trigonal ordered Mg0.5Hg0.5O (P3m1) | HSEsol | theoretical band gap: 0.86 eV
trigonal ordered Sb2Se0.75Te0.25 (P3m1), -1.2% biaxial strain in the (0001) plane | SCAN (remark: doubtful) | density of states within about 0.4 eV of the Fermi level: 0.413 states/eV per atom
γ-triphosphorus pentanitride | HSE06@PBE | theoretical band gap: 4.11 eV [lab value: P3N5 (amorphous): optical gap 5.1 eV (film, approximate value)]
cubic FePb2TaO6 (Fm-3m), -3% uniaxial strain along [001], other dimensions held | PET-OMat-S (machine-learned potential) (remark: not the ground state) | energy relative to the unstrained cell: 11.21 meV/atom | uniaxial stress, positive in tension: -9.613 GPa
Ge5CSi10 (P1) | PBE | density of states within about 0.4 eV of the Fermi level: 0.060 states/eV per atom
monoclinic ordered Zr0.25Ti0.75N (C2/m), -0.75% uniaxial strain along [001] | PET-MAD-S 1.6 (machine-learned potential) | volume: 10.2 Å³ per atom
2H-tungsten diselenide (P6_3/mmc), -1.2% biaxial strain in the (0001) plane | PET-OMat-S+D3(BJ) (machine-learned potential) | lowest optical phonon at the zone centre (negative if imaginary): 21.90 cm⁻¹
trigonal SnTiTe4 (P-3m1), at 4.5 GPa | LDA | volume: 25.0 Å³ per atom
monoclinic In2YAl3N6 (Cm), -0.5% biaxial strain in the (001) plane | PET-OMat-S (machine-learned potential) | energy relative to the unstrained cell: 0.533 meV/atom | mean in-plane stress, positive in tension: -1.274 GPa
orthorhombic Li2CoCl4 (Cmmm), +1% uniaxial strain along [010] | PBEsol | largest spin moment on one atom: 2.464 μB | energy relative to the unstrained cell: -0.768 meV/atom | uniaxial stress, positive in tension: -0.252 GPa [lab value: unstrained Li2CoCl4 (low temperature orthorhombic, Cmmm): ordered moment 2.19 μB (for Co, 3.5 K, neutron powder diffraction)]
PdNb2S6, 2D sheet | SCAN | work function: 5.71 eV
rhombohedral ordered Sn0.5Ge0.5 (R3m), +1% biaxial strain in the (0001) plane | PBEsol | lattice constant a: 4.360 Å | lattice constant c: 42.44 Å | density: 5.458 g/cm³ | mean distance to the nearest neighbour: 2.636 Å | shortest distance from Sn to its first shell of neighbours: 2.635 Å | longest distance from Sn to its first shell of neighbours: 2.764 Å